Q: What does DFT-HSE06 give for Cs3AlO3 (space group P2_1/c, no. 14)?
A: The theoretical smallest valence-to-conduction band separation at the same k-point is 3.76 eV.

Q: What does r2SCAN+rVV10 give for Cs2MgHg2Te4 (space group Ibam, no. 72)?
A: The theoretical VBM–CBM gap is 1.57 eV.

Q: What does DFT-HSE06 give for Ba2InHO3 (space group P4/nmm)?
A: The E_form is -1.90 eV atom⁻¹.

Q: What does DFT-HSE06 give for PbTiS3 (space group Pnma, no. 62)?
A: The theoretical VBM–CBM gap is 1.25 eV.

Q: What does Meep, on r2SCAN with the gap of HSE06 give for Pd12O6BrCl11 (space group P2_1, no. 4)?
A: The extinction ratio of the wire grid at 193 nm is 46.7 dB and the transmittance of the wire-grid polariser at a wavelength of 193 nm is 28 %.

Q: What does DFT-r2SCAN give for Cu5AgBe4 (space group P4mm, no. 99)?
A: The atomic volume is 10.6 Å3/atom.

Task: estimate the DFT-r2SCAN result for Li2In3Ge3 (space group Imm2).
Answer: E_form -0.21 eV atom⁻¹

Task: estimate the DFT-r2SCAN result for rhombohedral KNbO3 (space group R3m, no. 160).
Answer: ρ 4.60 g/cm^3, energy relative to the most stable decomposition products -65 meV atom⁻¹ and E_coh per atom 5.92 eV atom⁻¹
Experimentally, KNbO3 (distorted perovskite, Amm2) has a density of 4.62 g/cm³.

Q: What does DFT-HSE06 give for BeGaAsTe (space group Pmn2_1, no. 31)?
A: The electron complexity factor (HSE06) is 5, the HSE06 electron effective mass along the lightest direction is 0.27 m_e, the effective mass m* of electrons along the axis of largest mass from the HSE06 hybrid functional is 0.46 m_e, the minimum vertical separation between the two lowest conduction bands near the CBM (HSE06) is 0.00 eV, the assured electron complexity factor (HSE06) is 2.7 and the assured m*_DOS,e (HSE06) is 0.61 m_e.

Task: estimate the DFT-r2SCAN result for ScGa2RhO6 (space group P21/m).
Answer: total magnetic moment per atom 0.00 Bohr magnetons per atom

Task: estimate the r2SCAN+rVV10 result for the (021) surface of Rb2TeS2 (space group Cmc21).
Answer: surface energy 0.32 J m-2

Q: What does DFT-HSE06 give for Al4GeSiTe2 (space group P3m1, no. 156)?
A: The birefringence at 248 nm from the HSE06 band structure is 1.214 and the refractive index n at 248 nm from the HSE06 band structure is 2.54.

Task: estimate the the bands' velocities (r2SCAN, with PBEsol's spin-orbit correction) result for ScZr4Os5 (space group C2/m, no. 12).
Answer: r2SCAN plasma frequency 4.77 eV

Q: What does DFT-r2SCAN give for HfFe6Sn6 (space group P6/mmm, no. 191)?
A: The total magnetic moment per atom is 0.00 Bohr magnetons per atom.

Q: What does DFT-r2SCAN give for SrTa3O8 (space group Amm2, no. 38)?
A: The variation of reflectance R with polarisation at 633 nm is 36 points, the mean imaginary relative permittivity ε″ due to interband transitions in the 800–2500 nm range is 0.8, the mean absorption cross section per unit volume of a small sphere in water at wavelengths from 700 to 1350 nm is 16.2 μm² per μm³ and the mean absorption cross section per unit volume of a small sphere in water at wavelengths from 400 to 700 nm is 6.5 μm² per μm³.

Q: What does DFT-r2SCAN give for LaCrOS2 (space group Pnma, no. 62)?
A: The total magnetic moment per atom is 0.60 Bohr magnetons per atom.

Q: What does DFT-r2SCAN give for Fe8Co3Au (space group P4/nmm, no. 129) (remark: the magnetic order is undecided)?
A: The maximum magnetic moment on an individual atom is 3.14 μ_B, the magnetic polarization J is 2.22 T, the abs((N_↑ − N_↓)/(N_↑ + N_↓)) at E_F is 36 % and the energy of the lowest non-ferromagnetic order relative to the ferromagnetic state is 1 meV per magnetic atom.

Q: What does DFT-r2SCAN give for Ni3GaB (space group Pm-3m, no. 221)?
A: The modulus of rigidity (G) is 57 GPa and the Young's modulus (Y) is 156 GPa.

Task: estimate the strained cells' levels (r2SCAN, without spin-orbit coupling) result for SnGeSeS (space group Pmc2_1, no. 26) (temperature: 900, bands: hse06, carriers: holes, doping: 19).
Answer: hole deformation potential 3.2 eV

Task: estimate the Boltzmann equation in PET-MAD, on a structure that the potential relaxed and DFT didn't result for LiAlO2 (space group R-3m, no. 166) (temperature: 300).
Answer: Tr(κ_L)/3 at room temperature (BTE, ML interatomic potential) 23.40 W/m-K, lattice contribution to the thermal conductivity at room temperature, maximum over all directions (Boltzmann transport, machine-learnt potential) 29.85 W/m-K, phonon thermal conductivity κ_ph in the direction where it is lowest, from the Boltzmann equation with an ML potential at room temperature 10.50 W/m-K, highest-to-lowest directional ratio of lattice thermal conductivity κ_l at room temperature obtained by solving the BTE with a machine learning potential (MLP) 2.84, direction-averaged LTC in the isotopically pure limit at room temperature (MLP-based phonon BTE) 24.38 W/m-K and mean ratio of phonon linewidth to phonon frequency at room temperature from the Boltzmann equation with MLIP force constants 1.43 %
In experiments on LiAlO2 (P41212), the thermal conductivity is 13.5 W/(m K) (300 K, experimental value quoted from Ortiz et al.).

Task: estimate the DFT-HSE06 result for Si2O3Br2 (space group C2, no. 5).
Answer: theoretical smallest valence-to-conduction band separation at the same k-point 6.02 eV and theoretical SOC-corrected band gap 5.87 eV

Task: estimate the r2SCAN+U result for V2SiO4 (space group Pmma).
Answer: modulus of rigidity (G) 80 GPa and Young's modulus (Y) 206 GPa

Task: estimate the r2SCAN+DMFT at 600 K with a fixed double counting result for MnFeSi4 (space group Cmce) (double counting: fixed, bands: r2scan, kelvin: 600) (remark: sensitive to the assumed scattering).
Answer: S²σ (paramagnetic, DMFT, T = 600 K) 11.4 μW/(cm K²)

Task: estimate the HSE06 with spin-orbit coupling result for GaSiTe (space group R-3m, no. 166).
Answer: difference between the direct and fundamental band gaps (HSE06+SOC) 0.33 eV and decrease in the HSE06 bandgap on including SOC 0.09 eV

Q: What does DFT-HSE06 give for TlAlO3 (space group P6_3/mmc, no. 194)?
A: The theoretical smallest valence-to-conduction band separation at the same k-point is 2.74 eV.

Q: What does DFT-r2SCAN give for the (221) surface of Pb3ZnO4 (space group I-43m)?
A: The surface energy is 0.03 J m-2.

Q: What does r2SCAN+rVV10 give for PbS2 (space group Pa-3, no. 205)?
A: The E_form is -0.37 eV atom⁻¹.

Q: What does DFT-r2SCAN give for MgAl3SiP5 (space group P2_1, no. 4)?
A: The modulus of rigidity (G) is 45 GPa and the Young's modulus (Y) is 114 GPa.

Q: What does r2SCAN with the coupling to phonons give for LiMgB4 (space group P6/mmm) (spin-orbit: if heavy)?
A: The Sommerfeld coefficient γ (r2SCAN, SOC-corrected where applicable) is 5.22 mJ/(mol K²).

Task: estimate the r2SCAN+rVV10 result for WSe2 (space group P-6m2, no. 187).
Answer: E_form -0.61 eV atom⁻¹
In experiments on WSe2 (P63/mmc), the formation enthalpy is -190 kJ/mol, or -0.64 eV per atom (at 298 K).

Q: What does DFT-r2SCAN give for MoO2F2 (space group P-3, no. 147)?
A: The ρ is 3.48 g/cm^3 and the E_coh per atom is 5.02 eV atom⁻¹.
As measured, MoO2F2 (phase not stated) has a density of 3.5 g/cm³.

Task: estimate the DFT-r2SCAN result for monoclinic TaS3 (space group P21/m).
Answer: transparency bandwidth above the lowest plasmon energy 0.00 eV, spectral bandwidth of optical hyperbolicity 0.59 eV, CIELAB chroma 4, CIE L* 65, colour coordinate a* -4 and CIE b* -1